Simulation summary

We ran GGA-PBEsol on Ba2AlNbO6 in Fm-3m and found that its cell volume per atom is 12.5 Å^3/atom. We ran rVV10 on AuSBr in P-1 and found that its cell volume per atom is 25.9 Å^3/atom. When pyrite-type PtSb2 (-1.5% biaxial strain in the (001) plane) is calculated with HSE, the cell volume per atom is 22.0 Å^3/atom. Experimentally, unstrained PtSb2 (Pa-3) has a volume of 22.28 Å³/atom (diffraction). When Al8P3As4Sb in Pm is calculated with GFN1-xTB (tight binding), the cell volume per atom is 21.9 Å^3/atom.